DFT results

According to SCAN+rVV10, the neutral S vacancy in H3SBr (space group R3m, no. 160) (35-atom supercell) has a calculated width of the largest electronic gap close to EF of 4.481 eV and a calculated gap between the highest occupied and lowest unoccupied levels of 4.481 eV.
According to DD-r2SCANH, Ba replacing Sr (8-fold site) in beta-strontium orthosilicate (substitution level 1/8) has a calculated width of the largest electronic gap close to EF of 7.886 eV and a calculated gap between the highest occupied and lowest unoccupied levels of 7.886 eV.
According to HSE06 hybrid DFT, Sr substituting for La in LaAl3O6 (space group C2/c) (1 in 4) has a calculated width of the largest electronic gap close to EF of 3.999 eV, a calculated gap between the highest occupied and lowest unoccupied levels of 1.505 eV, a total spin moment ms of the cell of 1 μB and a highest spin magnetic moment among all atomic sites of 0.434 μB.
In experiments on Mo2Se3Te (alloy, P63/mmc), the optical gap is 1.42 eV (1 layer, photoluminescence peak). At the DFT-LDA level, Mo2Se3Te (space group R3m, no. 160) shows a calculated width of the largest electronic gap close to EF of 0.567 eV and a calculated gap between the highest occupied and lowest unoccupied levels of 0.567 eV.
According to B3LYP, YSc4In3N8 (space group P2/m, no. 10) has a calculated width of the largest electronic gap close to EF of 2.579 eV and a calculated gap between the highest occupied and lowest unoccupied levels of 2.579 eV.
At the LAK level, InAl3Sb4 (space group R3m) shows a calculated width of the largest electronic gap close to EF of 1.290 eV and a calculated gap between the highest occupied and lowest unoccupied levels of 1.290 eV.
According to HSE06 hybrid DFT, Ag substituting for Pt in Zr2Pt2AlBi (space group Fdd2) (1 in 8) (remark: doubtful: the k-mesh, or the interpolation on it, may be too coarse) has a calculated width of the largest electronic gap close to EF of 1.047 eV.
At the r2SCAN+D3(BJ) level, mercurous sulfate (Hg2SO4) (space group P2/c, no. 13) shows a calculated width of the largest electronic gap close to EF of 2.321 eV and a calculated gap between the highest occupied and lowest unoccupied levels of 2.321 eV.
At the HSE06+D3(BJ) level, Sb substituting for S (site 4 of 6) in HfSnS3Se (space group P3m1) (1 in 18) (remark: doubtful: a missing or small moment may come from starting with too little spin, or none) shows a calculated width of the largest electronic gap close to EF of 0.743 eV, a calculated gap between the highest occupied and lowest unoccupied levels of 0.000 eV, a total spin moment ms of the cell of 0.000 μB and a highest spin magnetic moment among all atomic sites of 0.000 μB.
According to HSE06 hybrid DFT, Ir replacing In in indium vanadate-III (substitution level 1/6) has a calculated width of the largest electronic gap close to EF of 3.038 eV and a calculated gap between the highest occupied and lowest unoccupied levels of 3.038 eV.
At the HSE06 hybrid DFT level, Se replacing Al in pseudobrookite-type aluminum titanate (substitution level 1/12) shows a calculated width of the largest electronic gap close to EF of 2.036 eV, a calculated gap between the highest occupied and lowest unoccupied levels of 1.521 eV, a total spin moment ms of the cell of 1 μB and a highest spin magnetic moment among all atomic sites of 0.713 μB.
When MoO3 (orthorhombic layered, Pnma) is measured, the band gap is 3.0 eV. According to revM06, molybdenum trioxide (MoO3) (space group Pnna, no. 52) has a calculated width of the largest electronic gap close to EF of 5.071 eV and a calculated gap between the highest occupied and lowest unoccupied levels of 5.071 eV.
At the HSE06+D3(BJ) level, Y2CBr2 (space group R-3m, no. 166) shows a calculated width of the largest electronic gap close to EF of 1.548 eV and a calculated gap between the highest occupied and lowest unoccupied levels of 1.548 eV.
At the DD-RSH-CAM level, Fe substituting for Al in 2H-CuAlO2 (space group P63/mmc) (1 in 8) (remark: doubtful) shows a calculated width of the largest electronic gap close to EF of 4.240 eV.
Experiment gives undoped BaSF (C2/m) a band gap of 2.7 eV (optical reflectance). At the r2SCAN+D3(BJ)-ATM level, Cs replacing Ba in BaSF (space group C2/m, no. 12) (substitution level 1/8) shows a calculated width of the largest electronic gap close to EF of 2.699 eV and a calculated gap between the highest occupied and lowest unoccupied levels of 0.040 eV.
According to r2SCAN0, NiRhF6 (space group R-3, no. 148) has a calculated width of the largest electronic gap close to EF of 3.387 eV, a calculated gap between the highest occupied and lowest unoccupied levels of 3.387 eV and a highest spin magnetic moment among all atomic sites of 1.833 μB.
According to DFT-LDA, the neutral Ge vacancy (site 4 of 8) in Ge8S3Se4Te (space group Pm, no. 6) (32-atom supercell) has a calculated width of the largest electronic gap close to EF of 0.492 eV and a calculated gap between the highest occupied and lowest unoccupied levels of 0.188 eV.
According to r2SCAN+D3(BJ)-ATM, InGa5P6 (space group R3, no. 146) has a calculated width of the largest electronic gap close to EF of 1.652 eV and a calculated gap between the highest occupied and lowest unoccupied levels of 1.652 eV.
According to HSE06 hybrid DFT, antifluorite dimagnesium carbide has a calculated width of the largest electronic gap close to EF of 1.402 eV and a calculated gap between the highest occupied and lowest unoccupied levels of 1.402 eV.
As measured, undoped Sc2S3 (Fddd) has a band gap of 2.53 eV (powder, diffuse reflection spectroscopy). According to DD-PBE0, C substituting for S (site 1 of 2) in Sc2S3 (space group Fddd) (1 in 24) has a calculated width of the largest electronic gap close to EF of 1.804 eV and a calculated gap between the highest occupied and lowest unoccupied levels of 1.804 eV.
At the DD-r2SCANH level, a neutral Si vacancy (next to 3 C) in Si4C3Ge (space group Pmc21) (32-atom cell) shows a calculated width of the largest electronic gap close to EF of 0.764 eV and a calculated gap between the highest occupied and lowest unoccupied levels of 0.000 eV.
According to DFT-LDA, a neutral Li interstitial in RbKAgP (space group P2_1/m, no. 11) (32-atom supercell) has a calculated width of the largest electronic gap close to EF of 1.039 eV and a calculated gap between the highest occupied and lowest unoccupied levels of 0.000 eV.
At the HSE06 hybrid DFT level, Ru replacing Zn in CZTS (Cu2ZnSnS4) (space group I-4, no. 82) (substitution level 1/5) shows a calculated width of the largest electronic gap close to EF of 0.923 eV, a calculated gap between the highest occupied and lowest unoccupied levels of 0.923 eV, a total spin moment ms of the cell of 2 μB and a highest spin magnetic moment among all atomic sites of 1.292 μB.
As measured, AgAlSnSe4 (tetragonal) has a band gap of 1.85 eV. At the HSE06 hybrid DFT level, AgAlSnSe4 (space group Imma, no. 74) shows a calculated width of the largest electronic gap close to EF of 0.684 eV and a calculated gap between the highest occupied and lowest unoccupied levels of 0.684 eV.